Calculations on Au7In3 in C2, #5 with PET-OMat-S (machine-learned potential) yield a cell volume per atom of 19.4 Å³ per atom. In experiments on Au7In3 (P-3), the volume is 18.32 Å³/atom (diffraction). With PBE, we obtain for TaNbMo2C2 in P3m1 (P3m1 order with 40% unlike pairs) an electronic DOS in a window of about ±0.4 eV centered on the Fermi energy of 0.369 states/eV per atom.